Computed values

## Ga3AsPN in P2_1, #4
PW91 results
remark: doubtful: it includes the strain energy of another functional's geometry
formation energy: -0.31 eV per atom

## ordered ScAl0.5Ga0.5O3 in R3, #146
DFT (r2SCAN) results
remark: doubtful: it includes the strain energy of another functional's geometry
formation energy: -3.25 eV per atom

## K2Na2Pb2P3N in Fmm2, #42
PET-MAD-S 1.6 (machine-learned potential) results
formation energy: -0.03 eV per atom

## YScO3 (yttrium scandate) in P3m1, #156
DFT-PBEsol results
remark: doubtful: it includes the strain energy of another functional's geometry
formation energy: -3.57 eV per atom

## ordered Ga0.25Al0.75Sb0.25As0.75 in Pm, #6
PET-MAD-S 1.6 (machine-learned potential) results
formation energy: -0.45 eV per atom

## Fe2P-type Pd2Ge
DFT-PBE results
formation energy: -0.53 eV per atom

## CaMg7O2F12 in Pm, #6
BLYP results
remark: doubtful: it includes the strain energy of another functional's geometry
formation energy: -3.49 eV per atom

## tetragonal germanium(IV) sulfide in I-42d, #122
PET-OMat-S (machine-learned potential) results
formation energy: -0.33 eV per atom
measured: GeS2 (phase not stated): formation enthalpy = -125.4 kJ/mol (298 K)

## Bi3AsAl4O12 in R3m, #160
MACE-MPA-0 (machine-learned potential) results
formation energy: -2.20 eV per atom

## MnSnO3 (manganese metastannate) in R32, #155
DFT-PBEsol results
remark: not the ground state
formation energy: -1.55 eV per atom

## LaIn6 in P4/nbm, #125
PET-OMat-S (machine-learned potential) results
formation energy: -0.25 eV per atom

## wurtzite zinc sulphide
PBE+D3 results
remark: doubtful: it includes the strain energy of another functional's geometry
formation energy: -0.92 eV per atom
measured: ZnS (phase not stated): formation enthalpy = -205.98 kJ/mol (298.15 K)

## LaBiScAlO6 in R3, #146
DFT (r2SCAN) results
remark: doubtful: it includes the strain energy of another functional's geometry
formation energy: -3.09 eV per atom

## orthorhombic cadmium orthostannate
RPBE results
remark: doubtful: it includes the strain energy of another functional's geometry
formation energy: -1.15 eV per atom

## Sn2Ge2AsS2Cl in Pm, #6
rev-vdW-DF2 results
formation energy: -0.39 eV per atom

## Ti3Ni3O8 in R-3m, #166
DFT-PBEsol results
formation energy: -2.10 eV per atom

## B11 TiAg in P4/nmm, #129
DFT (LDA) results
formation energy: -0.11 eV per atom
measured: formation enthalpy = -3.199 kJ/mol (powder, direct synthesis calorimetry)

## In2TeSe in Cm, sheet, 1 layer
PET-MAD-S 1.6+D3(BJ) (machine-learned potential) results
formation energy: -0.49 eV per atom

## lautite (CuAsS)
DFT-PBE results
remark: doubtful: it includes the strain energy of another functional's geometry
formation energy: -0.12 eV per atom
measured: formation enthalpy = -64.11 kJ/mol (298 K, EMF with Cu+ solid electrolyte)

## Ca3Zn6As3Bi2P in P31m, #157
PET-OMat-S (machine-learned potential) results
formation energy: -0.50 eV per atom

## ordered MgGa1.5Al0.5O4 in Cm, #8
DFT-PBE results
formation energy: -2.33 eV per atom

## kotoite-type Mg3B2O6
DFT-PBEsol results
formation energy: -2.75 eV per atom

## BiSbTe3 in R3m, #160, nanosheet, thickness 1 layer
DFT (LDA) results
remark: doubtful: it includes the strain energy of another functional's geometry
formation energy: -0.09 eV per atom

## TaRhTe3S, nanosheet
PET-MAD-S 1.6 (machine-learned potential) results
formation energy: -0.63 eV per atom

## Ca4SiI3Br in P-43m, #215
DFT (LDA) results
formation energy: -1.23 eV per atom

## K3SbO4 in P2/c, #13
DFT-PBEsol results
formation energy: -1.63 eV per atom

## ScAlTaNbO8 in Cm
RPBE results
remark: doubtful: it includes the strain energy of another functional's geometry
formation energy: -2.80 eV per atom

## ScAl4InN6 in C2/m, #12
PET-MAD-S 1.6 (machine-learned potential) results
formation energy: -1.23 eV per atom

## La2CuSi in P4/mmm, #123
DFT (LDA) results
remark: doubtful: it includes the strain energy of another functional's geometry
formation energy: -0.26 eV per atom

## Sn2Hf3GeSi2O16 in Pmm2, #25
DFT-PBE results
remark: doubtful: it includes the strain energy of another functional's geometry
formation energy: -2.40 eV per atom

## ordered Sn0.5Si0.25Ge0.25Se2 in P-1, #2
MACE-MPA-0 (machine-learned potential) results
formation energy: -0.16 eV per atom

## ZrTi2NbB8 in Cmmm, #65
PET-OMat-S (machine-learned potential) results
formation energy: -0.94 eV per atom